Simulation summary

We ran rev-vdW-DF2 on monoclinic TaMo2W3Al2 (C2) ((001) biaxial strain, ε∥ = -1.5%, ε⊥ = 0) and found that its mean density of states in a window of roughly ±0.2 eV centred on EF is 0.294 states/eV per atom.
We ran rSCAN on rhombohedral K4PdP2 (R-3m) and found that its mean density of states in a window of roughly ±0.2 eV centred on EF is 0.920 states/eV per atom.
When hexagonal UFe3B2 (P6/mmm) (+4.5% biaxial strain parallel to (0001)) is calculated with r2SCAN meta-GGA, the mean density of states in a window of roughly ±0.2 eV centred on EF is 0.728 states/eV per atom, the ΔE vs. the undeformed cell is 69.03 meV/atom and the average in-plane stress (σxx + σyy)/2 (tensile > 0) is 21.36 GPa.
We ran DFT (PBEsol) on cubic RuPd3 (Pm-3m) and found that its mean density of states in a window of roughly ±0.2 eV centred on EF is 1.532 states/eV per atom, its polycrystalline shear modulus in the Voigt-Reuss-Hill approximation is 99.03 GPa, its Young's modulus (Voigt–Reuss–Hill average) is 260.9 GPa, its C11 is 321.6 GPa, its C12 is 195.8 GPa and its C44 is 134.2 GPa.
We ran r2SCAN meta-GGA on Ga5NAs3Bi (R3m) and found that its mean density of states in a window of roughly ±0.2 eV centred on EF is 0.079 states/eV per atom.
We ran DFT (PBEsol) on VZnCd2Sn3 (C2/m) (remark: not the ground state) and found that its mean density of states in a window of roughly ±0.2 eV centred on EF is 0.631 states/eV per atom, its spin polarization ratio near the Fermi energy is 20.33 % and its max. atomic spin moment ms is 1.516 Bohr magnetons.
When brannerite UTi2O6 is calculated with PBEsol+SOC (remark: doubtful), the mean density of states in a window of roughly ±0.2 eV centred on EF is 0.780 states/eV per atom.
We ran HSE06 hybrid DFT on Mo2TaSe2Te4 (P3m1) and found that its mean density of states in a window of roughly ±0.2 eV centred on EF is 0.298 states/eV per atom.
We ran LDA+SOC on bcc Fe (Im-3m) and found that its mean density of states in a window of roughly ±0.2 eV centred on EF is 1.026 states/eV per atom, its max. atomic spin moment ms is 2.000 Bohr magnetons and its maximum absolute local orbital moment is 0.046 Bohr magnetons. Experiment gives it an ordered moment of 2.2 μB (bcc, for Fe, 0 K, neutron diffraction).
We ran HSE06 hybrid DFT on monoclinic La3Au2Sn4 (C2/m) and found that its mean density of states in a window of roughly ±0.2 eV centred on EF is 0.413 states/eV per atom.
We ran r2SCAN meta-GGA on orthorhombic NiPt (Amm2) ([001] axis strained uniaxially by -0.5%) and found that its mean density of states in a window of roughly ±0.2 eV centred on EF is 1.108 states/eV per atom, its spin polarization ratio near the Fermi energy is -72.80 %, its max. atomic spin moment ms is 0.967 Bohr magnetons, its ΔE vs. the undeformed cell is 0.255 meV/atom and its uniaxial stress σ (positive in tension) is -0.750 GPa. As measured, unstrained Ni0.5Pt0.5 (alloy, Fm-3m) has an ordered moment of 0.28 μB (for Ni, magnetic diffuse neutron scattering).
When hexagonal Ni3Sn is calculated with MN15-L, the mean density of states in a window of roughly ±0.2 eV centred on EF is 0.529 states/eV per atom.
We ran r2SCAN meta-GGA on hexagonal MnFe3 (P-6m2) and found that its mean density of states in a window of roughly ±0.2 eV centred on EF is 1.164 states/eV per atom and its average Fermi velocity is 3.250 10⁵ m/s.
When tetragonal Ti5Se4 (I4/m) is calculated with r²SCAN+SOC, the mean density of states in a window of roughly ±0.2 eV centred on EF is 0.718 states/eV per atom.
When A15 Nb3Rh is calculated with DFT (PBEsol), the mean density of states in a window of roughly ±0.2 eV centred on EF is 0.786 states/eV per atom, the polycrystalline shear modulus in the Voigt-Reuss-Hill approximation is 92.40 GPa, the Young's modulus (Voigt–Reuss–Hill average) is 243.2 GPa, the C11 is 407.9 GPa, the C12 is 126.4 GPa and the C44 is 69.27 GPa.
We ran DFT (PBEsol) on Ag3Sn (P63/mmc) and found that its mean density of states in a window of roughly ±0.2 eV centred on EF is 0.271 states/eV per atom.
We ran rev-vdW-DF2 on Hf3AuN (Pm-3m) (-2% biaxial strain in the (110) plane) and found that its mean density of states in a window of roughly ±0.2 eV centred on EF is 0.563 states/eV per atom.
We ran r2SCAN meta-GGA on monoclinic PdNb2Te6 (C2/m) (under uniaxial strain of -4.5% in the [010] direction, other dimensions fixed) and found that its mean density of states in a window of roughly ±0.2 eV centred on EF is 0.212 states/eV per atom.
We ran rSCAN on delta-Al3Ni2 (P-3m1) ([1-100], [0001] shear strain component = +1.5%) and found that its mean density of states in a window of roughly ±0.2 eV centred on EF is 0.241 states/eV per atom.
We ran WC on orthorhombic Ti6CrSb2 (Amm2) and found that its mean density of states in a window of roughly ±0.2 eV centred on EF is 1.104 states/eV per atom.
When tetragonal CaLaMn4Ge4 (P4/mmm) is calculated with r2SCAN meta-GGA, the mean density of states in a window of roughly ±0.2 eV centred on EF is 0.395 states/eV per atom, the spin polarization ratio near the Fermi energy is -22.02 % and the max. atomic spin moment ms is 3.982 Bohr magnetons.
We ran r²SCAN+SOC on tetragonal SrAu2Zn2 (P4/nmm) (remark: doubtful) and found that its mean density of states in a window of roughly ±0.2 eV centred on EF is 0.439 states/eV per atom.
We ran r2SCAN meta-GGA on orthorhombic Ta4FeCu3 (Pmmm) (keeping the Hf4FeCu3 lattice) and found that its mean density of states in a window of roughly ±0.2 eV centred on EF is 0.711 states/eV per atom, its spin polarization ratio near the Fermi energy is 33.80 % and its max. atomic spin moment ms is 1.993 Bohr magnetons.
When tetragonal Pd3FePt4 (P4/mmm) (keeping the Mn3FePt4 lattice) is calculated with HISS, the mean density of states in a window of roughly ±0.2 eV centred on EF is 0.447 states/eV per atom, the spin polarization ratio near the Fermi energy is -59.08 % and the max. atomic spin moment ms is 3.720 Bohr magnetons.